DFT results

formula	symmetry	system	functional	remark	result	experimental value
O2Se	P212121	at a pressure of 3 GPa	HSE06+D3	-	mean atomic volume 13.4 Å^3/atom	O2Se (P42/mbc) at ambient pressure: volume = 14.58 Å³/atom (139 K, diffraction)
In2Ga2AsSb3	R-3m	on the lattice of In2Ga2PSb3	HSE	-	calculated E_gap 0.00 eV	-
CuO	P42/mmc	+1.5% biaxial strain in the (110) plane	optB86b-vdW	-	mean atomic volume 11.0 Å^3/atom	unstrained CuO (C2/c): volume = 10.11 Å³/atom (diffraction)
CoCrCsO4	Pmmn	-	PBE+U	-	mean atomic volume 14.6 Å^3/atom	-
Ca2CdO3	C2/m	-	SevenNet-l3i5 (machine-learned potential)	-	transverse sound velocity vt of the polycrystalline aggregate 3.344 km/s; Debye temperature from elastic constants 460.9 K	-
Al2Hg3Se6	R3	-	GW (G0W0 from r²SCAN)	-	calculated smallest direct gap 1.562 eV	-
AuC6F5	Cmcm	-	r²SCAN+D3(BJ)	-	mean atomic volume 12.8 Å^3/atom	-
Fe2MnNi5Pt2	P4/mmm	uniaxially strained by +1% along [100]	BEEF-vdW	-	density of electronic states g(E) within roughly 0.2 eV on either side of the Fermi level 1.165 states/eV per atom; spin polarization P close to the Fermi level -37.61 %; largest local spin magnetic moment μ_spin 3.370 μB	-
Ag2CaS2	P-3m1	-	PET-MAD-S 1.6 (machine-learned potential)	-	mean atomic volume 20.9 Å^3/atom	-
Ca2Cu4Ga3Mg	P-4m2	-	PET-OMat-S (machine-learned potential)	-	mean atomic volume 18.6 Å^3/atom	-
ClF5	Cmc21	-	r²SCAN+D3(BJ)	doubtful: two programs disagree under rev-vdW-DF2	effective mass of electrons 6.19 m₀	-
C24H20Si	P-421c	ε_biax = +0.5% in the (110) plane	r²SCAN50	-	calculated smallest direct gap 7.664 eV	-
Br5Cs2In	P4/mmm	-	PET-OMat-S (machine-learned potential)	-	Voigt–Reuss–Hill shear modulus 3.75 GPa; aggregate Young's modulus Y (VRH) 9.82 GPa; c11 15.47 GPa; c12 1.62 GPa; c13 4.12 GPa; c33 31.13 GPa	-
L10 RhTi	-	ε_biax = +1% in the (001) plane	GGA-PBEsol	doubtful	E_strained − E_unstrained 1.987 meV/atom	-
Au2Cs3I	P4/mmm	-	r²SCAN	-	c13 7.93 GPa; c33 22.48 GPa; c44 7.98 GPa; Poisson's ratio (Voigt–Reuss–Hill average) 0.247; aggregate compressional wave velocity VP 1.993 km/s; transverse sound velocity vt of the polycrystalline aggregate 1.154 km/s	-
MgPt9Zr2	P4/mmm	-	HSEsol	-	density of electronic states g(E) within roughly 0.4 eV on either side of the Fermi level 0.413 states/eV per atom	-
ordered Hf0.5Zr0.5As0.5P0.5	P-6m2	-	HSE	-	E_f -1.44 eV/atom	-
GeMn4Te5	R-3m	-	HSE	not the ground state	largest local spin magnetic moment μ_spin 4.758 μB	-
PtRh6	C2/m	-	GFN1-xTB (tight binding)	-	mean atomic volume 14.8 Å^3/atom	-
BaSrLaTaO6	Cm	+3% uniaxial strain along [001]	MACE-MPA-0 (machine-learned potential)	-	mean atomic volume 16.3 Å^3/atom	-
ordered Mg0.25Hg0.75Te	P-4m2	-	TASK	-	hole conductivity effective mass (directional harmonic mean) 0.149 m₀	-
Ti4AuAsO2	P-6m2	-	r²SCAN	-	density of electronic states g(E) within roughly 0.2 eV on either side of the Fermi level 0.448 states/eV per atom	-
HgIn5Y6	Cmmm	-	MS1	doubtful: it includes the strain energy of another functional's geometry	E_f -0.63 eV/atom	-
MgSnPAs	I212121	-	HSE	-	calculated smallest direct gap 1.710 eV; hole conductivity effective mass (directional harmonic mean) 0.283 m₀	-
FeSi2	Fm-3m	+1.5% biaxial strain in the (111) plane	MS2	-	density of electronic states g(E) within roughly 0.2 eV on either side of the Fermi level 0.869 states/eV per atom; average Fermi velocity 4.124 10⁵ m/s	-
Sc2Te3	Fddd	-	vdW-DF2	-	mean atomic volume 32.8 Å^3/atom	volume = 29.41 Å³/atom (298 K, diffraction)
C8H10BrNO	P-1	-	r²SCAN+D3(BJ)-ATM	-	E_f -0.28 eV/atom	-
FePd2Cu	I4/mmm	spins up-up-down-down	r²SCAN	-	largest local spin magnetic moment μ_spin 3.476 μB; total energy with respect to the ferromagnetically initialised state 90.89 meV per Fe atom	-
C14H4S12	P-1	-	HSE06+D3(BJ)	-	calculated smallest direct gap 2.034 eV	-
CoFe5GeMn	P2/m	ε_biax = +3% in the (100) plane	HSE	-	density of electronic states g(E) within roughly 0.4 eV on either side of the Fermi level 0.366 states/eV per atom; spin polarization P close to the Fermi level -42.29 %; largest local spin magnetic moment μ_spin 3.756 μB	-
Br3Mn	R-3	ferromagnetic order	vdW-DF-cx	-	magnetization M 1.00 μB/atom	-
ordered K0.2Na0.8Cl	Immm	-	GGA-PBEsol	-	mean atomic volume 23.8 Å^3/atom	-